Simulation summary

Formula  Space group  Case  observed  Method  Remark  Cell volume per atom [Å³/atom]
3R-tungsten(IV) sulfide  -  +1.2% uniaxial strain along [1-100]  unstrained WS2 (R3m): volume 17.74 Å³/atom (diffraction)  GFN1-xTB (tight binding)  doubtful: it relaxed to a cell whose proportions differ from the given one's by over 8%  17.1
Sc2C (discandium carbide)  Fd-3m  -  -  MS-PBEl  -  18.0
Ba3OS2  P-3m1  +0.8% uniaxial strain along [1-100]  -  MACE-MPA-0 (machine-learned potential)  -  29.5
ZrAl2 (zirconium dialuminide)  P6/mmm  -  -  LDA  -  17.3
elemental silicon-III  -  at 4.5 GPa  Si (Ia-3) at ambient pressure: volume 18.26 Å³/atom (diffraction)  HSE06  -  17.3
RhAsSe  Pca2_1  -  -  PET-MAD-S 1.6 (machine-learned potential)  -  17.7
MgZn2Ge3  Cmmm  -  -  HSE06  -  17.9
InGa3P3As  R3m  -1% biaxial strain in the (0001) plane  -  HSE06  -  22.0
NaBTiO4  I-4  -  -  r2SCAN  -  12.6
NbBiFe2O6  R3  -  -  rVV10  -  12.5
Ga5CoY  P4/mmm  -  -  MACE-MPA-0 (machine-learned potential)  -  17.5
Fe3Al (triiron aluminide)  Fm-3m  +2% biaxial strain in the (001) plane  -  HSE06  -  12.6
Nb3ZrC2N2  P3m1  -  -  SevenNet-0 (machine-learned potential)  -  11.9
SnGe8C  R3m  -  -  LDA  -  21.5
K2AlF5 (dipotassium pentafluoroaluminate)  P4/mmm  -  volume 16.45 Å³/atom (diffraction)  r2SCANh  -  16.0
Cu2InBTe2Se2  P1  -  -  r2SCAN  -  23.1
SnCl3  C2/m  at 8 GPa  -  LDA  doubtful: the cells may differ in a second way, such as a distortion that only some of them made, so their differences needn't come from the stated change  21.1
Mo2Sn3Pb  Fmm2  -  -  PBEsol  -  20.8
BaC2  C2/m  -  -  PBEsol  -  22.5
TiRu2HfO8  Cmm2  -  -  r2SCAN  -  11.0
CGe3Si8  P3m1  -  -  GFN1-xTB (tight binding)  -  20.6
GaRh2CaGe  I4mm  -  -  r2SCAN  -  18.0
CrB-type calcium monosilicide  -  -2% uniaxial strain along [100]  unstrained CaSi (Cmcm): volume 24.22 Å³/atom (diffraction)  r2SCAN  -  23.4
Ga2SrB2N  I4/mmm  -  -  PBEsol  -  13.2
TiSi2C3  I-4m2  +0.75% uniaxial strain along [001]  -  MACE-MPA-0+D3(BJ) (machine-learned potential)  -  11.2
Ti4SnGeAs2Te4  I-42m  -  -  r2SCAN+D3(BJ)  -  20.1
Ru3Ta  I4/mmm  -  -  MACE-MPA-0 (machine-learned potential)  -  14.8
AuSrO2  C2/m  -  -  PET-OMAD-S (machine-learned potential)  -  15.4
IrMoSi  Imma  -  -  r2SCAN+SOC  -  14.1
AlGa3In2P6  Pmm2  -  -  PET-MAD-S 1.6 (machine-learned potential)  -  22.0
Mg2LaPt2  I4/mmm  -  -  r2SCAN+SOC  -  21.1
Mn2Sr2OTe2F2  I4/mmm  -1.5% uniaxial strain along [110]  -  CHGNet 0.3.0 (machine-learned potential)  -  21.7